Computed values

[HSE] FKS2Zr in Pnma: computed energy band gap = 1.52 eV
[r²SCAN] N2PrTi(101) surface in Pmmn: work function = 2.82 eV
[HSE06 with spin-orbit coupling] zinc-blende InAs in F-43m: computed energy band gap = 0.30 eV [expt.: band gap = 0.35 eV (zincblende, 300 K)]
[HSE] BiNiO4 in I41md: enthalpy of formation = -0.78 eV atom⁻¹
[r2SCAN+U] GaMoO4 in I4_1md: enthalpy of formation = -2.03 eV atom⁻¹
[r2SCAN+DMFT at 600 K with a fixed double counting] Co4GaSn3 in R3: magnetic-ion share of the DMFT DOS at the gap edge where that share is smaller (0 if gapless or if a wide band sets the gap) = 0.00 %, site-averaged persistent magnetic moment μ_Co in DMFT = 0.31 μB
[r²SCAN] ordered Sr0.5Ca0.5O2 in C2: crystal density = 3.83 g/cm³, decomposition energy (negative if stable) = 13 meV atom⁻¹, cohesive energy = 4.64 eV atom⁻¹
[r2SCAN+U] triclinic silver dimolybdate: crystal density = 5.89 g/cm³, decomposition energy (negative if stable) = 0 meV atom⁻¹
[r²SCAN] D022 Pd3Ta: enthalpy of formation = -0.48 eV atom⁻¹ [expt.: formation enthalpy = -144.4 kJ/mol (direct synthesis calorimetry at 1473 K)]
[G0W0 for the filled bands (from r2SCAN, with r2SCAN's spin-orbit coupling)] perovskite potassium zinc fluoride: computed G₀W₀ gap = 8.35 eV, computed G₀W₀ quasiparticle gap less the width of the topmost group of valence bands = 2.31 eV, G0W0 upper valence band width = 6.04 eV, computed G₀W₀ quasiparticle gap less the outer core band binding energy relative to the valence band maximum = -3.50 eV, G₀W₀ quasiparticle binding energy of the uppermost core band referenced to the top of the valence band = 11.85 eV, width of the forbidden region directly above the outer core band = 5.81 eV
[HSE] AsBe2P3Si2 in C2: computed smallest direct gap = 1.77 eV
[r2SCAN+rVV10] Nb4NiS8 in P6_3/mmc: enthalpy of formation = -1.23 eV atom⁻¹
[r²SCAN] AlLiNi3O5(010) surface in Cm: ionization energy = 4.82 eV
[the Wannier-Mott model (on r2SCAN's masses and permittivity)] Al2S2Se2Zn in Imma (remark: by the Wannier-Mott model): computed binding energy of the exciton associated with the optical gap = 0.06 eV
[diffusion Monte Carlo on cohesion (with LDA's fixed nodes)] Ruddlesden–Popper Ba3O7Zr2: DMC atomization energy per atom = 6.59 eV atom⁻¹
[r²SCAN] Ba3Ir2O9 in R-3c: maximum local magnetic moment = 0.95 μB, saturation magnetic polarisation J_s = 0.00 T, E(lowest non-FM order) − E(FM) = -80 meV per magnetic atom